DFT results

Crystal	Space group	Case	Functional	Remark	Result	experimental value
Rb₂Ag₂TiSe₄ (rubidium silver titanium selenide)	#21	at the lattice parameters of K₂Ag₂TiSe₄	HSE06 hybrid DFT	-	calculated minimum direct band gap 2.434 eV	-
Ga₅Al₃Sb₄As₄	#38	under uniaxial strain of +3% in the [100] direction	B1WC	-	calculated minimum direct band gap 0.782 eV	-
BeZn₃Te₄ (beryllium zinc telluride)	#121	biaxially strained by +2% in the (001) plane	HSE06 hybrid DFT	-	calculated minimum direct band gap 2.544 eV	-
CaMg₅P₄ (calcium magnesium phosphide)	#164	biaxially strained by +0.8% in the (0001) plane	HSE06 hybrid DFT	-	calculated minimum direct band gap 2.668 eV; E_strain 1.237 meV per atom; half-trace of the in-plane stress tensor (compression negative) 1.196 GPa	-
RbCdP (rubidium cadmium phosphide)	#187	at the lattice parameters of CsCdP	DFT-LDA	doubtful: the gap is so narrow that the bands may be crossed or inverted	calculated minimum direct band gap 0.207 eV	-
RbAlSi (rubidium aluminum silicide)	#194	at the lattice parameters of KAlSi	HSE06 hybrid DFT	-	calculated minimum direct band gap 0.981 eV	-
SiGeCl₄	#31	biaxially strained by +1% in the (100) plane	r2SCAN+D3(BJ)	-	calculated minimum direct band gap 2.263 eV	-
Al₃PSb₂	#119	biaxially strained by -3% in the (001) plane	B3PW91	-	calculated minimum direct band gap 1.842 eV	-
Al7As2Sb5	R3m	-2% uniaxial strain along [11-20]	HSE06 hybrid DFT	-	calculated minimum direct band gap 1.048 eV; E_strain 3.291 meV per atom; longitudinal stress in uniaxial tension (+) or compression (−) -1.934 GPa	-
rhombohedral Al₄C₃	-	under uniaxial strain of -1.5% in the [11̄00] direction	DD-r2SCANH	-	calculated minimum direct band gap 3.122 eV	-
Pb₄SSe₂Te	#160	-	HSE06 hybrid DFT	-	calculated minimum direct band gap 1.752 eV	-
HfTiSi₂O₈	#21	under uniaxial strain of -1.5% in the [010] direction	HSE06 hybrid DFT	-	calculated minimum direct band gap 4.049 eV	-
PbHgSe₂ (lead mercury selenide)	#156	-	MN12-SX	-	calculated minimum direct band gap 0.848 eV	-
B4 ZnO	-	+1.6% (101̄0) biaxial strain, out-of-plane dimension fixed	DFT (PBEsol)	-	calculated minimum direct band gap 0.647 eV	unstrained ZnO (wurtzite, P63mc): band gap 3.37 eV
CaHfO₃ (calcium hafnium oxide)	#74	-	vdW-DF-cx	-	calculated minimum direct band gap 3.998 eV	-
Al₂WO₆ (aluminum tungsten oxide)	#162	biaxially strained by -3.6% in the (0001) plane	DD-r2SCANH	-	calculated minimum direct band gap 5.172 eV	-
SnPb₃STeSe₂	#25	-	HSE06 hybrid DFT	-	calculated minimum direct band gap 0.712 eV	-
Ba₂HfZrO₆ (barium hafnium zirconium oxide)	#225	biaxially strained by -3% in the (001) plane	r2SCAN+rVV10	-	calculated minimum direct band gap 3.862 eV	-
Al₄PAs₃	#25	uniaxial strain ∥ [001]: -4.5%, transverse dimensions constant	rSCAN	-	calculated minimum direct band gap 1.425 eV	-
Li2YLuSeS3	Pm	-	DFT (PBEsol)	-	calculated minimum direct band gap 1.625 eV	-
Cd₄Hg₃S₆Se	#160	-	HISS+SOC	-	calculated minimum direct band gap 0.915 eV; harmonic average of the effective mass of holes over crystal directions 0.297 m0	-
TeO₂	#43	-	r2SCAN meta-GGA	-	calculated minimum direct band gap 4.404 eV	TeO2 (alpha-TeO2 (paratellurite), P41212): smallest direct gap 3.79 eV (powder, diffuse reflectance spectroscopy)
YN	P63/mmc	-	HSE06 hybrid DFT	-	calculated minimum direct band gap 1.975 eV	YN (Fm-3m): smallest direct gap 1.45 eV (powder, optical absorption edge)
CuAl₃As₂Se₂	#115	-	N12-SX	-	calculated minimum direct band gap 2.058 eV	-
GaAl₂BP₄	#160	biaxially strained by +1.2% in the (0001) plane	HSE06 hybrid DFT	-	calculated minimum direct band gap 1.678 eV	-
CsKH₂S₂	#6	+2% (100) biaxial strain, out-of-plane dimension fixed	GW (G₀W₀@HSE06)	-	calculated minimum direct band gap 5.704 eV	-
SiCl4	I-42m	on the lattice of SiBr4	DD-RSH-CAM	-	calculated minimum direct band gap 10.60 eV	-
KTaN₂ (potassium tantalum nitride)	#122	-	MS-B86bl	-	calculated minimum direct band gap 2.843 eV	KTaN2 (Pbca): band gap 2.5 eV (powder, diffuse reflectance)
ScAlPAs	#160	-	B1WC	-	calculated minimum direct band gap 2.347 eV	-
Mg2CdHgSe4	Pm	+1.5% biaxial strain in the (100) plane, other dimensions held	DD-RSH-CAM	-	calculated minimum direct band gap 2.266 eV	-
SrO (strontium oxide)	#136	-	DD-RSH-CAM+SOC	-	calculated minimum direct band gap 5.496 eV	SrO (NaCl type, Fm-3m): smallest direct gap 5.79 eV (single crystal, 2 K, direct gap at X point)
K2InGaH4	Amm2	-	optB88-vdW	-	calculated minimum direct band gap 0.976 eV	-